Simulation summary

DFT (PBE) run on Zr2Re3Os (P63/mmc) finished: atomic volume = 17.4 Å³/atom
r2SCAN+U run on Mn₄Fe₃Nb₃O₂₀ (Cmmm) finished: atomic volume = 10.4 Å³/atom
r2SCAN+rVV10 run on Li₂ZnGeSe₄ (Pc) finished: atomic volume = 23.1 Å³/atom [experimental value: volume = 23.15 Å³/atom (296 K, diffraction)]
r2SCAN+U run on CsGaO₂ (Fmm2) finished: atomic volume = 22.0 Å³/atom
r2SCAN+rVV10 run on Hf₇O₈N₄ (P-1) finished: atomic volume = 11.9 Å³/atom
DFT (r2SCAN) run on ZrVO₃(AsO₄) (R3) finished: atomic volume = 18.2 Å³/atom
r2SCAN+rVV10 run on K2TiS3 (Cmcm) finished: atomic volume = 25.9 Å³/atom
DFT (r2SCAN) run on holmium scandate (Cm) finished: atomic volume = 12.3 Å³/atom [experimental value: HoScO3 (Pnma): volume = 12.26 Å³/atom (diffraction)]
DFT (r2SCAN) run on VNiSn (P63/mmc) finished: atomic volume = 15.3 Å³/atom
r2SCAN+U run on manganese orthogermanate (I-42d) finished: atomic volume = 13.2 Å³/atom
DFT (r2SCAN) run on DyNiSn (Pnma) finished: atomic volume = 20.1 Å³/atom [experimental value: volume = 20.26 Å³/atom (diffraction)]
DFT (PBE) run on Cs₂CuMnS₄ (Fddd) finished: atomic volume = 30.1 Å³/atom
r2SCAN+rVV10 run on cuprous chloride (Fm-3m) finished: atomic volume = 16.1 Å³/atom [experimental value: CuCl (P63mc): volume = 21.25 Å³/atom (diffraction)]
DFT (PBE) run on Ta₄Ni₅Si₃ (Amm2) finished: atomic volume = 13.1 Å³/atom
DFT (r2SCAN) run on Zr₂VCr₂Al (Cmcm) finished: atomic volume = 17.2 Å³/atom
DFT (PBE) run on Ni6PdPt (P-6m2) finished: atomic volume = 12.2 Å³/atom
DFT (r2SCAN) run on UNiBe (Pnma) finished: atomic volume = 15.0 Å³/atom
r2SCAN+U run on Mg₂Cr(PO₄)₂ (P-1) finished: atomic volume = 11.3 Å³/atom
DFT (PBE) run on La4Rh3As2Te2 (Imm2) finished: atomic volume = 25.1 Å³/atom
DFT (r2SCAN) run on Ca3Mg2B14 (I4/mmm), no spin finished: atomic volume = 11.6 Å³/atom
DFT (r2SCAN) run on Na₂Pd₄As₂Cl (R-3m) finished: atomic volume = 19.8 Å³/atom
r2SCAN+U run on LiFeSiO₄ (Pc) finished: atomic volume = 12.2 Å³/atom
r2SCAN+D4 run on C₂NS₂Cl₃ (P2₁/m) finished: atomic volume = 21.4 Å³/atom [experimental value: C2NS2Cl3 (P212121): volume = 20.88 Å³/atom (173 K, diffraction)]
DFT (r2SCAN) run on Li2BeTiO4 (I-4) finished: atomic volume = 9.7 Å³/atom
DFT (r2SCAN) run on NaRh6AlSi3 (P-6m2) finished: atomic volume = 14.4 Å³/atom
DFT (r2SCAN) run on NaAuSO₄ (C2/c) finished: atomic volume = 14.5 Å³/atom
DFT (r2SCAN) run on Ca3Ni7Cu2 (R-3m) finished: atomic volume = 14.4 Å³/atom
DFT (r2SCAN) run on PrAcN₂ (Pna2₁) finished: atomic volume = 23.0 Å³/atom
DFT (r2SCAN) run on KNaHgTe₂ (I-4m2) finished: atomic volume = 33.6 Å³/atom
DFT (r2SCAN) run on Co₃CdN (Pm-3m) finished: atomic volume = 11.2 Å³/atom [experimental value: volume = 11.34 Å³/atom (diffraction)]
DFT (r2SCAN) run on Ba2Mn2SnP4 (P-4m2) finished: atomic volume = 24.0 Å³/atom
r2SCAN+U run on Ca₂VO₄ (P4₂/ncm) finished: atomic volume = 12.1 Å³/atom